DFT results

Within Stillinger-Weber (force field), Zn₂SeTe in P3m1 ((11-20) in-plane biaxial strain of -0.5%) is found to have an average volume per atom of 25.5 Å3/atom. As measured, MgSiP2 (I-42d) has a volume of 20.65 Å³/atom (diffraction). Within PET-OMat-S (machine-learned potential), MgSiP₂ (magnesium silicon phosphide) in P3m1 is found to have an average volume per atom of 21.6 Å3/atom. W₃NbS₈ in P-6m2 ((0001) in-plane biaxial strain of +3%) was studied in GFN1-xTB (tight binding), where its average volume per atom equals 17.8 Å3/atom. Within PET-OMAD-S (machine-learned potential), Ti₄InAlC₂ in P-6m2 ((0001) in-plane biaxial strain of +3%) is found to have an average volume per atom of 14.8 Å3/atom.